MgBrCl (space group P2$_1$/c) by HSE06+D3 -> volume 24 Å³/atom
CsRbMoO$_4$ (space group Pnma) by hybrid DFT (HSE06) -> volume 22 Å³/atom
Cs$_2$RbScBr$_6$ (space group Fm-3m) by DFT (r2SCAN) -> volume 40 Å³/atom
Ni$_4$MnO$_5$ (space group R-3m) by hybrid DFT (HSE06) -> volume 9 Å³/atom
Al$_2$SiO$_2$N$_2$ (space group P2$_1$/m) by DFT (r2SCAN) -> volume 11 Å³/atom
tetragonal Mn$_2$NiGa (space group I-4m2) by DFT (r2SCAN) -> volume 13 Å³/atom
Li2B3C3 (space group P63/mcm) by DFT-PBE -> volume 9 Å³/atom
Cr$_2$MnCoP$_2$ (space group P2$_1$/m) by DFT (r2SCAN) -> volume 12 Å³/atom
CaLuRu$_2$B$_4$ (space group Pmn2$_1$) by DFT (r2SCAN) -> volume 12 Å³/atom
CaHo$_2$O$_4$ (space group Fd-3m) by DFT (r2SCAN) -> volume 16 Å³/atom
CsVF$_6$ (space group F-43m) by r2SCAN+rVV10 -> volume 22 Å³/atom
Y$_2$Tc$_3$NiSi$_4$ (space group P-4m2) by r2SCAN+rVV10 -> volume 16 Å³/atom
ScP$_2$ (space group P2$_1$/c) by DFT (r2SCAN) -> volume 17 Å³/atom
Ni7O8 (space group P-1) by r2SCAN+U -> volume 10 Å³/atom
LuY$_2$O$_4$F (space group C2/m) by hybrid DFT (HSE06) -> volume 15 Å³/atom
Zr$_5$VSb$_3$ (space group P6$_3$/mcm) by DFT (r2SCAN) -> volume 21 Å³/atom
CrMn2C (space group Pnma) by DFT-PBE -> volume 9 Å³/atom
Sc$_2$TiSi (space group I-4) by DFT (r2SCAN) -> volume 20 Å³/atom
S$_2$Br$_2$ (space group Aea2) by r2SCAN+rVV10 -> volume 30 Å³/atom; vs experimental value: volume = 30.02 Å³/atom (diffraction)
Na$_2$Bi$_2$Al$_3$F$_{17}$ (space group P-1), spin polarisation off by r2SCAN+rVV10 -> volume 12 Å³/atom
La$_3$Ac$_3$Sb$_2$Se$_6$ (space group R3) by r2SCAN+rVV10 -> volume 30 Å³/atom
Tl$_2$CdSnSe$_4$ (space group I-42m) by HSEsol -> volume 27 Å³/atom
K$_2$CuP$_2$O$_7$ (space group P-42$_1$m) by r2SCAN+rVV10 -> volume 15 Å³/atom; vs experimental value: volume = 14.76 Å³/atom (100 K, diffraction)
CsCoHfI$_7$ (space group R3m) by DFT-PBE -> volume 44 Å³/atom